crystal	symmetry	case	method	result	observed
zinc-blende gallium nitride	F-43m, no. 216	ε_[110] = +1.6%, uniaxial	DFT (LDA)	volume 11.6 Å³ per atom	unstrained GaN (P63mc): volume = 11.52 Å³/atom (diffraction)
NbMoCu2Al4	C2, no. 5	-	r²SCAN+SOC	formation energy -0.19 eV per atom	-